compound	symmetry	case	theory	remark	result	measured
K$_{3}$NaCl$_{8}$F$_{4}$	I4/mmm	-	hybrid DFT (HSE06)	-	enthalpy of formation -1.38 eV per atom	-
Ti2PdNi3Al2	P3m1	-	DFT (PBEsol)	-	N(E) within ~0.2 eV of E$_{F}$ 0.708 states/eV per atom	-
CrV$_{2}$NbN$_{4}$	I$\bar{4}$m2	-	PET-OMat-S (machine-learned potential)	without LO-TO splitting	highest optical phonon frequency at Γ 584 cm⁻¹	-
Pb$_{2}$RuTaO$_{6}$	P4/mmm	under an applied pressure of 5 GPa	DFT (r2SCAN)	-	calculated E$_{gap}$ 0.00 eV	-
MgAgHg2Te4	Ama2	-	PET-MAD-S 1.6 (machine-learned potential)	-	lowest ω$_{opt}$(Γ) (< 0 if imaginary) 16.52 cm⁻¹	-
Cr$_{2}$GaN	R3m	AFM, alternating (11$\bar{2}$0) planes	DFT (PBEsol)	-	net magnetization 0.00 μ_B/atom	-
MoNbC$_{2}$	P$\bar{6}$m2	under an applied pressure of 5 GPa	PBEsol+SOC	-	N(E) within ~0.2 eV of E$_{F}$ 0.420 states/eV per atom; Fermi-surface average of v$_{F}$ 4.239 10⁵ m/s	-
Sc$_{3}$CoAg$_{2}$	Cmmm	-	hybrid DFT (HSE06)	-	N(E) within ~0.4 eV of E$_{F}$ 0.550 states/eV per atom	-
C$_{6}$H$_{4}$ClNO	P2$_{1}$	under an applied pressure of 0.5 GPa	rVV10	doubtful: it relaxed to a cell whose proportions differ from the given one's by over 8%	effective mass of electrons 2.96 m_0	-
C$_{7}$H$_{8}$S	P2$_{1}$	(010) in-plane biaxial strain of +3.6%	M08-HX	-	calculated E$_{gap}$ 6.78 eV	-
HfTiSe$_{2}$Te$_{2}$	P3m1	under an applied pressure of 1.5 GPa	DFT-LDA	-	N(E) within ~0.2 eV of E$_{F}$ 0.352 states/eV per atom	-
K2ScTlCl6	R3	R3 order with 20% unlike pairs	hybrid DFT (HSE06)	-	enthalpy of formation -1.99 eV per atom	-
Nb2PtAg3	Pmm2	-	hybrid DFT (HSE06)	-	calculated E$_{gap}$ 0.00 eV	-
HfNi$_{5}$As	P4/mmm	-	DFT-LDA	-	calculated E$_{gap}$ 0.00 eV	-
LiNbO3-type LiTaO$_{3}$	-	sheared by +3.38% between the [0001] and [11$\bar{2}$0] axes	SOGGA	-	effective mass of electrons 0.85 m_0	-
Sc$_{2}$S$_{3}$	Fddd	-	PBE0	-	calculated lowest direct bandgap 2.715 eV; median optical transition energy E$_{med}$ 6.405 eV	band gap = 2.8 eV
Ba$_{2}$IrO$_{4}$	I4/mmm	(001) in-plane biaxial strain of +1%	HISS+SOC	-	N(E) within ~0.2 eV of E$_{F}$ 0.190 states/eV per atom; strain energy per atom 2.939 meV/atom; average in-plane stress (σ$_{xx}$ + σ$_{yy}$)/2 (tensile > 0) 2.983 GPa	-
Ga4Al3N3As4	Imm2	+1% biaxial strain in the (010) plane	PET-OMat-S (machine-learned potential)	-	strain energy per atom 1.897 meV/atom; average in-plane stress (σ$_{xx}$ + σ$_{yy}$)/2 (tensile > 0) 1.719 GPa	-
Rb$_{2}$AuCuTe$_{2}$	C2/m	-	PET-OMat-S+D3(BJ) (machine-learned potential)	-	lowest ω$_{opt}$(Γ) (< 0 if imaginary) 16.55 cm⁻¹	-
Mn$_{2}$AlGa	P4/mmm	-	PET-OMat-S (machine-learned potential)	-	second-order elastic constant C$_{11}$ 197.9 GPa; second-order elastic constant C$_{12}$ -3.23 GPa; second-order elastic constant C$_{13}$ 87.61 GPa; second-order elastic constant C$_{33}$ 157.4 GPa; second-order elastic constant C$_{44}$ 81.01 GPa	-
TiPo	P6$_{3}$/mmc	-	N12	doubtful: the average over energy may be far from the value at the Fermi level itself, and can even change the other way	N(E) within ~0.2 eV of E$_{F}$ 0.877 states/eV per atom	-
AlBNSb	P3m1	-	PET-OMAD-S (machine-learned potential)	doubtful: it includes the strain energy of another functional's geometry	enthalpy of formation -0.09 eV per atom	-
Ge$_{2}$TeS$_{3}$	C2	-	DFT (PBEsol)	-	median optical transition energy E$_{med}$ 4.490 eV	-
Rb$_{2}$TeCl$_{4}$Br$_{2}$	I4/mmm	-	hybrid DFT (HSE06)	-	enthalpy of formation -1.27 eV per atom	-
CrRhNi2	F222	+2.4% biaxial strain in the (001) plane	WC	-	net magnetization 0.00 μ_B/atom	-
In$_{2}$Si$_{2}$O$_{7}$	P2$_{1}$/c	same cell size and shape as Y$_{2}$Si$_{2}$O$_{7}$	DD-r2SCANH	-	calculated lowest direct bandgap 5.277 eV	-
TiTa7	P4/mmm	-	MACE-MPA-0 (machine-learned potential)	-	cell volume per atom 18.1 Å^3/atom	-
Ge$_{3}$Bi$_{4}$	P$\bar{4}$3m	under an applied pressure of 2 GPa	SevenNet-0 (machine-learned potential)	-	cell volume per atom 32.2 Å^3/atom	-
weberite-type La$_{3}$NbO$_{7}$	Pnma	-	DFT (PBEsol)	-	Hill shear modulus 59.95 GPa; Young's modulus (Voigt–Reuss–Hill average) 152.7 GPa; Poisson's ratio (Hill) 0.273; polycrystalline longitudinal elastic wave velocity v$_{l}$ 5.504 km/s; polycrystalline shear wave velocity 3.074 km/s	Poisson's ratio = 0.267 (polycrystal, 97.3% dense, ultrasonic pulse-echo)
CsKMoOF5	Imm2	-	hybrid DFT (HSE06)	-	calculated E$_{gap}$ 3.39 eV	-
YGaCl$_{6}$	R$\bar{3}$	same cell size and shape as BiGaCl$_{6}$	hybrid DFT (HSE06)	-	second-order elastic constant C$_{33}$ 56.70 GPa; second-order elastic constant C$_{44}$ 26.58 GPa; Poisson's ratio (Hill) 0.153; polycrystalline longitudinal elastic wave velocity v$_{l}$ 3.821 km/s; polycrystalline shear wave velocity 2.445 km/s; θ$_{D}$ from elastic constants 271.6 K	-
Y$_{3}$Ni$_{4}$Ge$_{4}$	Immm	-	DFT (PBEsol)	without LO-TO splitting	highest optical phonon frequency at Γ 245 cm⁻¹	-